compound	space group	theory	remark	ω_max(Γ) [1/cm]	experimental value
MnSiO3	P21/c	r2SCAN+U	without LO-TO splitting	1102	-
BaHf2SnS6	Pmn21	HSEsol	without LO-TO splitting	351	-
La2Ta3O8S2	Pnnm, #58	DFT-r2SCAN	without LO-TO splitting	932	-
BaSrGaTaO6	F-43m	PBE0	without LO-TO splitting	843	-
LTT La2NiO4	-	r2SCAN+U	without LO-TO splitting	687	-
La2W3O12	Pbcn	r2SCAN0	without LO-TO splitting	1042	La2W3O12 (alpha, modulated scheelite-type, C2/c): highest zone-centre phonon = 950 cm⁻¹ (powder, 300 K, Raman scattering)
LiCaBr3Cl2	Pnma, #62	HSEsol	without LO-TO splitting	386	-
RbLu7Ga6Si2O24	C2	r2SCANh	without LO-TO splitting	1053	-
Cu2BeSiTe4	I-4, #82	r2SCANh	without LO-TO splitting	444	-
Na2Cr3Hf4Si3O24	P1, #1	DFT-r2SCAN	without LO-TO splitting	1116	-
Mg7Si8O22(O2)	C2/m, #12	DFT-r2SCAN	without LO-TO splitting	1146	-
NdTiTaO6	C2, #5	r2SCANh	without LO-TO splitting	794	-
Na3Li2Cu3Ti4O12	P-1	r2SCAN+U	without LO-TO splitting	747	-
Sr2MnO4	I4/mmm	PBEsol+U	without LO-TO splitting	526	-
LiGaAs4	P41, #76	r2SCANh	without LO-TO splitting	461	-
Cu2Ti2GeO8	C2/m, #12	r2SCAN+U	without LO-TO splitting	717	-